First-principles data

Compound, Symmetry, Case, Method, Remark, Result, measured
ZnCdBeTe3, "P3m1, no. 156", -, GW (G0W0@PBE), -, calculated band gap 2.12 eV, -
CsCl-type cobalt aluminide, -, -, DFT-LDA, -, elastic constant C44 161.9 GPa; Poisson's ratio (Hill average) 0.247; longitudinal speed of sound in a polycrystal 7.561 km/s; transverse speed of sound in a polycrystal 4.383 km/s; elastic Debye temperature 654.4 K, "Debye temperature 630 K (calorimetric, adiabatic low-temperature calorimetry)"
Al2TiTa, "P4/mmm, no. 123", 2/2 superlattice, PET-OMat-S (machine-learned potential), -, volume 16.5 Å³ per atom, -
CdCl2-type cadmium bromide, -, -, HSE06@PBE, -, calculated smallest direct gap 3.992 eV, band gap 4.5 eV
antifluorite sodium sulfide, -, under an applied pressure of 3 GPa, DFT (PBEsol), -, shear modulus (Hill average) 19.89 GPa; Young's modulus (Hill average) 51.52 GPa; elastic constant C11 68.03 GPa; elastic constant C12 28.88 GPa; elastic constant C44 20.10 GPa, "Na2S (antifluorite, Fm-3m) at ambient pressure: C11 81.4 GPa, C12 33.4 GPa, C44 21.3 GPa"
tetra-auricupride (CuAu), -, -, r2SCAN meta-GGA, -, volume 14.6 Å³ per atom, volume 14.39 Å³/atom (diffraction)
rock salt strontium sulfide, "Fm-3m, no. 225", [001] axis strained uniaxially by -0.5%, DFT (PBE), -, volume 28.0 Å³ per atom, unstrained SrS (Fm-3m): volume 27.14 Å³/atom (diffraction)
AgAl, Pmmn, -, DFT (PBEsol), -, lattice constant a 3.048 Å; lattice constant b 3.880 Å; lattice constant c 5.450 Å; density 6.950 g/cm³; mean distance to the nearest neighbour 2.690 Å, -
VTiC, "R3m, no. 160", -, DFT (PBEsol), -, volume 11.7 Å³ per atom, -
CaNaAs, "P4/nmm, no. 129", -, HSE06@PBE, -, calculated smallest direct gap 1.867 eV, -
B32 GaLi, -, -, DFT (PBE), -, volume 15.3 Å³ per atom, volume 14.54 Å³/atom (diffraction)
PbHg3F8, "Pm-3m, no. 221", -, DFT (PBEsol), -, volume 14.8 Å³ per atom, -
Li2CAs2, "I4/mmm, no. 139", -, DFT-LDA, without LO-TO splitting, highest zone-center phonon 1066 cm⁻¹, -
Ga2Au, "Fm-3m, no. 225", under an applied pressure of 2.5 GPa, DFT (PBE), -, density of states within about 0.2 eV of the Fermi level 0.294 states/eV per atom; mean Fermi velocity 11.29 10⁵ m/s, -
AlGa2N3, "P3m1, no. 156", "under biaxial strain of +2% in the (0001) plane, other dimensions fixed", B3LYP, -, calculated smallest direct gap 3.832 eV, "AlGa2N3 (alloy, P63mc): band gap 4.09 eV (film, photoluminescence peak)"
NaTaN2, R-3m, -0.8% biaxial strain in the (11-20) plane, HSE06@PBE, -, calculated band gap 2.30 eV, -
AlB2-type hafnium diboride, "P6/mmm, no. 191", -, r2SCAN meta-GGA, -, "density of states within about 0.2 eV of the Fermi level 0.096 states/eV per atom; Drude plasma energy (mean over directions) 4.777 eV; Drude plasma energy (in the basal plane) 4.845 eV; Drude plasma energy (along c) 4.637 eV; resistivity times mean free path, ρλ (mean over directions) 22.16 10⁻¹⁶ Ω m²; resistivity times mean free path, ρλ (in the basal plane) 21.50 10⁻¹⁶ Ω m²", -
Lu (lutetium), "P63/mmc, no. 194", -, DFT (PBE), "doubtful: the k-mesh, or the interpolation on it, may be too coarse", density of states within about 0.2 eV of the Fermi level 1.736 states/eV per atom, -
RhNaK2F6, "Fm-3m, no. 225", -, vdW-DF-cx, -, volume 14.8 Å³ per atom, volume 14.62 Å³/atom (diffraction)
hexagonal zinc sulfide, -, "under biaxial strain of -3% in the (0001) plane, other dimensions fixed", r2SCAN meta-GGA, -, calculated smallest direct gap 2.954 eV, "unstrained ZnS (2H, P63mc): band gap 3.91 eV (2 K, gap at Gamma)"
rock salt lead telluride, -, under biaxial strain of +1.5% in the (001) plane, PBE0, -, calculated band gap 1.65 eV, unstrained PbTe (Fm-3m): band gap 0.32 eV (direct)
α′-Ag3In, Pm-3m, -0.5% biaxial strain in the (001) plane, DFT (PBEsol), -, "mean Fermi velocity 12.04 10⁵ m/s; Drude plasma energy (mean over directions) 8.433 eV; Drude plasma energy (in the basal plane) 8.459 eV; Drude plasma energy (along c) 8.381 eV; resistivity times mean free path, ρλ (mean over directions) 9.054 10⁻¹⁶ Ω m²; resistivity times mean free path, ρλ (in the basal plane) 8.960 10⁻¹⁶ Ω m²", -
zinc-blende BP, F-43m, at 3 GPa, GFN1-xTB (tight binding), -, volume 11.8 Å³ per atom, BP (F-43m) at ambient pressure: volume 11.68 Å³/atom (diffraction)
ScAlN2, P3m1, -, HSE06 hybrid DFT, -, calculated smallest direct gap 4.657 eV, -